compound  symmetry  method  remark  bulk over shear modulus  longitudinal sound speed [km/s]  transverse sound speed [km/s]  mean sound speed [km/s]  Debye temperature [K]  minimum lattice thermal conductivity [W/(m K)]  expt.
Na5Co2S4Br  #107  r²SCAN  -  2.02  4.57  2.50  2.78  299  0.69  -
CaPd6Ga4  #187  r²SCAN  metallic, and in good metals electrons carry most of the heat  2.80  4.74  2.33  2.62  308  0.81  -
HT-clinoenstatite magnesium metasilicate  -  r²SCAN  -  1.76  8.24  4.69  5.21  703  2.0  MgSiO3 (Pbca): mean speed of sound 5.376 km/s (measured elastic constants); MgSiO3 (enstatite, Pbca): Debye temperature 731 K (from elastic constants, from room-temperature mean sound velocity); MgSiO3 (perovskite, Pnma): longitudinal speed of sound 10.86 km/s (298 K, ultrasonic), transverse speed of sound 6.69 km/s (298 K, isotropic average)
TlCuZrSe2S  Cmcm  r²SCAN  -  1.60  3.51  2.05  2.28  238  0.52  -